DFT results

C3NTi4 in R-3m (-0.75% (0001) biaxial strain) was studied in DFT-PBE, where its electronic DOS in a window of about ±0.2 eV centered on the Fermi energy equals 0.214 states/eV per atom, its E_strained − E_unstrained equals 2.189 meV per atom and its mean biaxial stress (tension positive) equals -4.480 GPa. Measurements on Ni3Al (Pm-3m) find an ordered moment of 0.075 μB (cubic Cu3Au type (L1_2), for Ni, magnetisation). Within DFT-PBE, γ′-trinickel aluminide is found to have an electronic DOS in a window of about ±0.2 eV centered on the Fermi energy of 0.876 states/eV per atom, a mean Fermi velocity ⟨vF⟩ of 2.403 10⁵ m/s, a spin polarization ratio near the Fermi energy of -38.71 % and a largest atomic spin magnetic moment of 0.247 Bohr magnetons. CsCl-type ruthenium monoaluminide (-1.6% [001] uniaxial strain) was studied in DFT-PBE, where its electronic DOS in a window of about ±0.2 eV centered on the Fermi energy equals 0.797 states/eV per atom, its mean Fermi velocity ⟨vF⟩ equals 5.535 10⁵ m/s, its E_strained − E_unstrained equals 2.526 meV per atom and its applied uniaxial stress (σ > 0 for tension) equals -3.792 GPa. AuCu3-type Sn3Th (-3% biaxial strain in (001), no Poisson relaxation) was studied in DFT-r2SCAN, where its electronic DOS in a window of about ±0.2 eV centered on the Fermi energy equals 0.638 states/eV per atom, its mean Fermi velocity ⟨vF⟩ equals 6.261 10⁵ m/s, its E_strained − E_unstrained equals 25.97 meV per atom and its mean biaxial stress (tension positive) equals -5.671 GPa. hcp iridium (-3% (0001) biaxial strain) was studied in DFT-PBEsol, where its electronic DOS in a window of about ±0.2 eV centered on the Fermi energy equals 1.091 states/eV per atom, its mean Fermi velocity ⟨vF⟩ equals 5.980 10⁵ m/s, its E_strained − E_unstrained equals 58.36 meV per atom and its mean biaxial stress (tension positive) equals -24.58 GPa. Within DFT-PBE, ordered Si0.5Ge0.5 in P2/c (+3% (001) biaxial strain) is found to have an electronic DOS in a window of about ±0.2 eV centered on the Fermi energy of 0.400 states/eV per atom, an E_strained − E_unstrained of 15.53 meV per atom and a mean biaxial stress (tension positive) of 4.388 GPa. CNNbTa in P3m1 (+2.4% biaxial strain in (0001), no Poisson relaxation) was studied in r2SCAN+rVV10, where its electronic DOS in a window of about ±0.2 eV centered on the Fermi energy equals 0.595 states/eV per atom. Within vdW-DF-C09, As2Cl2NbSb in P3m1 is found to have an electronic DOS in a window of about ±0.2 eV centered on the Fermi energy of 0.682 states/eV per atom.